[PBE0@PBE] ordered Si0.5Ge0.5 (#166), (11-20) plane strained biaxially by -1%: theoretical bandgap = 1.4 eV; vs expt.: Si0.5Ge0.5 (alloy, amorphous): optical gap 1.43 eV (film, hydrogenated a-Si,Ge:H, about 50 at.% Ge, magnetron sputtered, Tauc plot)
[GGA-PBE] Cd5S2Se3 (C2/m): theoretical bandgap = 0.0 eV
[GGA-PBEsol] Mn3MgLi2O8 (#166), ε = +2.4% along [0001], all other strain components zero: theoretical bandgap = 0.8 eV
[HSE06@PBE] Sn2ZnMgO6 (#146), (11-20) plane strained biaxially by +1%: theoretical bandgap = 3.4 eV
[GGA-PBEsol] ordered Sc0.6In0.4N (#166), under biaxial strain of +1.5% in the (0001) plane, other dimensions fixed: theoretical bandgap = 1.2 eV
[GGA-PBEsol] Al6GaYN8 (#6): theoretical bandgap = 2.8 eV
[PBE0] MgCd2ZnTe4 (Cm): theoretical bandgap = 2.6 eV
[HSEsol] RuO4 (#15), (100) plane strained biaxially by -0.75%: theoretical bandgap = 3.5 eV
[r²SCAN] YLa (#160), under biaxial strain of -1.5% in the (0001) plane, other dimensions fixed: theoretical bandgap = 0.0 eV; vs expt.: unstrained YLa (phase not stated): band gap 0 eV (a metal, no gap)
[PBE0] InGaCu2Se4 (#82), (001) plane strained biaxially by -1.2%: theoretical bandgap = 1.7 eV
[rev-vdW-DF2] hexagonal Ge2Sb2Te5: theoretical bandgap = 0.2 eV; vs expt.: optical gap 0.5 eV (hexagonal)
[r²SCAN] Al2O3 (#160), [11-20] axis strained uniaxially by +1.5%: theoretical bandgap = 4.7 eV; vs expt.: unstrained Al2O3 (phase not stated): band gap 8.8 eV (approximate)
[GGA-PBE] Ni3Cd3AlAs (Pmm2), at 5 GPa: theoretical bandgap = 0.0 eV
[HSE06@PBE] rock-salt CaTe (#225): theoretical bandgap = 2.3 eV; vs expt.: optical gap 4.1 eV
[GGA-PBEsol] AlInSc2O6 (#146), under 2 GPa: theoretical bandgap = 3.9 eV
[HSE06@PBE] K2SeBr6 (#225): theoretical bandgap = 2.2 eV
[GGA-PBE] Sn2PbBaO6 (#123): theoretical bandgap = 1.2 eV
[HSE] Zn2Pb2Se3Te (#6), fixed Cd2Zn2Se3Te cell (remark: doubtful: the step to a band edge, which was taken from another method's bands, may not hold here): theoretical bandgap = 0.6 eV
[r²SCAN] CoFeB2 (#38), shear strain of +4.5% between the [001] and [100] directions: theoretical bandgap = 0.0 eV
[PBE0@PBE] ordered WSe1.75S0.25, free-standing 2D crystal: theoretical bandgap = 2.8 eV
[rVV10] Sn3MoSe8 (#164): theoretical bandgap = 0.0 eV
[LDA (VWN)] cubic PbCsBr3 (#221): theoretical bandgap = 1.6 eV
[GGA-PBEsol] Sn2CoRu (#191): theoretical bandgap = 0.0 eV
[LDA] CrMoO6 (P4212): theoretical bandgap = 0.0 eV
[HSE06@PBE] K2NiF4-type MgRb2F4 (#139): theoretical bandgap = 8.7 eV
[PBE0@PBE] stishovite (SiO2): theoretical bandgap = 8.3 eV; vs expt.: optical gap 8.75 eV (single crystal, 290 K, optical absorption threshold)
[GGA-PBE] GeTe, free-standing 2D crystal: theoretical bandgap = 0.9 eV
[PBE+SOC] MoSi2-type Au2Al: theoretical bandgap = 0.0 eV; vs expt.: Au2Al (phase not stated): band gap 0 eV (metallic, no gap)
[HSE06@PBE] Al3P2As (#156), (0001) plane strained biaxially by -2.4%: theoretical bandgap = 1.7 eV
[GGA-PBEsol] GeSi2C2 (#160), (0001) plane strained biaxially by +1.6%: theoretical bandgap = 0.0 eV
[HSE06@PBE] InSb3Te6, free-standing 2D crystal: theoretical bandgap = 0.6 eV
[HSEsol] GaBP2 (#160): theoretical bandgap = 1.0 eV